First-principles data

Calculations on MoVSSe3 in P3m1 with TM (remark: doubtful: it includes the strain energy of another functional's geometry) yield a formation energy per atom of -0.67 eV per atom.
Calculations on GeSn6C in R3m, rhombohedral with MACE-MPA-0 (machine-learned potential) yield a G_VRH of 11.06 GPa, a polycrystalline Young's modulus (Hill) of 30.78 GPa, a C11 of 57.14 GPa, a C12 of 38.00 GPa, a C13 of 40.12 GPa and a C33 of 83.57 GPa.
With HSE06+D3, we obtain for C10H2F4O2S in P-1, triclinic a computed direct band gap of 4.256 eV.
With HSE06, we obtain for RbFeF6 in R-3 (on the lattice of KFeF6) a computed E_gap of 3.77 eV.
With r2SCAN-L, we obtain for TeSe in P1, triclinic (remark: doubtful: it relaxed to a cell whose proportions differ from the given one's by over 8%) a formation energy per atom of -0.01 eV per atom.
Calculations on SrPd3Cu2 in P6/mmm, hexagonal (at the lattice parameters of SrPd3Au2) with PBEsol+DMFT yield a largest paramagnetic-state d-shell local moment at long times of 0.014 Bohr magnetons, a maximum instantaneous local moment of a d shell of 0.530 Bohr magnetons and a quasi-particle mass in units of the bare band mass of 1.017.
Calculations on Sc3Pd2Ga4 in P-6 with LAK yield an electronic DOS in a window of about ±0.2 eV centered on the Fermi energy of 0.328 states/eV per atom.
With r2SCAN, we obtain for Mn5Fe2Ni7 in P4/mmm a formation energy per atom of -0.21 eV per atom.
Calculations on WSi in P213, cubic with RPA@r2SCAN yield a formation energy per atom of -0.14 eV per atom.
With PBEsol, we obtain for Sr2Cr3As2O2 in I4/mmm, tetragonal (magnetic moments reversed on every other (100) plane) (remark: doubtful: differences from other cells or methods may come from unequal k-meshes, smearings or other settings) a largest on-site spin moment of 2.551 Bohr magnetons. In experiments on Sr2Cr3As2O2 (I4/mmm), the ordered moment is 3.1 μB (for Cr, 4 K, neutron powder diffraction).
With HSE12, we obtain for Pb3SnHgS5 in R3m, rhombohedral a computed E_gap of 0.98 eV.
With PBEsol, we obtain for NaAg3TiTe4 in P-43m, cubic a V/N of 30.4 Å^3/atom.
With PET-OMAD-S (machine-learned potential), we obtain for PdZn4 in Immm, orthorhombic (at the lattice parameters of PdCu4) a G_VRH of 52.37 GPa, a polycrystalline Young's modulus (Hill) of 145.9 GPa, a Poisson's ratio (Hill) of 0.393, an aggregate compressional wave velocity VP of 5.407 km/s, an isotropic aggregate VS of 2.271 km/s and an elastic Debye temperature θD of 333.7 K.
Calculations on Ba3Al2In4 in C2/m, monoclinic with SG4 (remark: doubtful: it includes the strain energy of another functional's geometry) yield a formation energy per atom of -0.36 eV per atom.
With r2SCAN, we obtain for Cs2Hg2Br2I3Cl in Pm, monoclinic (ε_[001] = +1.6%, uniaxial) (remark: doubtful: the cell may not be fully relaxed) a CBM effective mass of 0.63 m₀.
With SOGGA11, we obtain for RbICl2 in P63/mmc, hexagonal a V/N of 57.2 Å^3/atom.
With SCAN, we obtain for Sc2Co2Zn in Immm, orthorhombic (remark: doubtful: it includes the strain energy of another functional's geometry) a formation energy per atom of -0.32 eV per atom.
With r2SCAN, we obtain for La3NbO7 in Pnma (-1.2% biaxial strain in the (100) plane) a computed E_gap of 3.42 eV. As measured, unstrained La3NbO7 (phase not stated) has a band gap of 3.9 eV (powder).
With MACE-MPA-0 (machine-learned potential), we obtain for Ga4BN4Sb in R3m a V/N of 13.4 Å^3/atom.
With PBEsol, we obtain for Ta2Cd in I4/mmm, tetragonal a computed E_gap of 0.00 eV.
With WC, we obtain for Rb2InGaAs2O in Cm, monoclinic (pressurized to 1 GPa) a computed E_gap of 0.94 eV.
Calculations on BiPb2NbO6 in Amm2, orthorhombic with PBEsol yield a hole conductivity effective mass (directional harmonic mean) of 0.613 m₀.
Calculations on Mg5SSeTe3 in R3m (-2.4% uniaxial strain along [1-100]) with HSE06 yield a c-axis lattice parameter of 54.13 Å, a ρ of 3.468 g/cm³, a mean nearest-neighbour distance of 2.613 Å, a shortest S–neighbor distance in the first coordination shell of 2.440 Å, a longest S bond length in the first coordination shell of 2.597 Å and an average lateral strain of 0.786 %.
With HSE06, we obtain for BaCrF6 in Fm-3m, cubic (spin spiral, turn angle 120°) (remark: doubtful: the cells may be in different spin or electronic states, so their differences needn't come from the stated change) a largest on-site spin moment of 1.635 Bohr magnetons.
Calculations on GaBr2 in Cm, monoclinic with DD-PBE0 yield a computed E_gap of 4.40 eV.
With r2SCAN, we obtain for TaCoIr in Pmma, orthorhombic an electronic DOS in a window of about ±0.4 eV centered on the Fermi energy of 0.528 states/eV per atom and a total energy with respect to the Pmmm-ordered phase of 10.10 meV/atom.
With CHGNet 0.3.0+D3(BJ) (machine-learned potential), we obtain for GePBr in P63mc (remark: doubtful: it relaxed to a cell whose proportions differ from the given one's by over 8%; without LO-TO splitting) a highest optical phonon frequency at Γ of 275 cm^-1.
With PET-OMat-S (machine-learned potential), we obtain for Co4Ta2Si3Ge in Amm2 a frequency of the lowest Γ-point optical mode (negative values denote imaginary frequencies) of 65.37 cm^-1.
With MACE-MPA-0 (machine-learned potential), we obtain for Ir2PtNi in P4/mmm, tetragonal a G_VRH of 124.0 GPa, a polycrystalline Young's modulus (Hill) of 328.6 GPa, a total energy with respect to the I-4m2 structure of 59.23 meV/atom, a Poisson's ratio (Hill) of 0.325, an aggregate compressional wave velocity VP of 5.022 km/s and an isotropic aggregate VS of 2.555 km/s.
With r2SCAN+rVV10, we obtain for V4Nb2MoWS16 in Amm2 a V/N of 18.3 Å^3/atom.
Calculations on C in C2/m, monoclinic with vdW-DF2 yield a computed direct band gap of 4.927 eV. As measured, C (diamond, Fd-3m) has a smallest direct gap of 7.3 eV.
With r2SCAN+rVV10+SOC, we obtain for SrCaPd2Al4Si2 in C2 (-2.4% biaxial strain in the (100) plane) a computed E_gap of 0.00 eV.